We ran r²SCAN on the dilute limit of B doping in cubic C8TaTi7 (Fm-3m) and found that its solution energy of B on the C site is -0.05 eV, its solution energy of B on the C site at saturation is 1.14 eV and its change in supercell volume on replacing one carbon atom with boron is 2.2 Å^3. When monoclinic Na2Ti3O7 (disodium trititanate) (P21/m) is calculated with HSE, the atomic volume is 12.1 Å^3/atom. Experimentally, it has a volume of 12.16 Å³/atom (diffraction). We ran r²SCAN on orthorhombic LiMoO6Sb (Pna21) and found that its atomic volume is 12.4 Å^3/atom. When monoclinic AlInN2 (P21) is calculated with r²SCAN, the total magnetic moment per atom is 0.00 μ_B/atom. We ran r²SCAN+rVV10 on cubic Al16Ru7Zr6 (Fm-3m) and found that its maximum local magnetic moment is 0.20 μB, its magnetisation μ_0M is 0.00 T, its abs(P(E_F)) is 0.00 % and its energy change from FM to the most stable non-FM ordering is -4 meV per magnetic atom. We ran HSE on orthorhombic GaO (gallium(II) oxide) (Imm2) and found that its theoretical min. direct gap is 2.84 eV. We ran r²SCAN on trigonal Al4Fe3Mn2 (P-3m1) and found that its specific surface energy of the easiest face in its most favourable termination is 1.65 J/m^2 and its work function ϕ of the energetically favoured termination of the easiest-to-form crystal face is 4.49 eV. When tetragonal Ag2S4TiTl2 (P42/mcm) is calculated with r²SCAN+rVV10, the atomic volume is 24.7 Å^3/atom. We ran r²SCAN on hexagonal Lu4N3Sn (P63/mmc) and found that its theoretical band gap E_g is 0.00 eV. We ran r²SCAN on monoclinic O3YZr(21-1) surface (C2) and found that its surface energy per unit area is 0.97 J/m^2. When trigonal CHf2N4 (P-3m1) is calculated with r²SCAN+rVV10, the ρ is 8.27 g/cc, the decomposition energy ΔE_d (compound minus competing phases) is -36 meV/atom and the E_coh is 7.09 eV per atom. When rhombohedral C2Hf3Zr(0001) surface (R-3m) is calculated with RPBE, the RPBE ΔE_ads(*H) is -1.28 eV.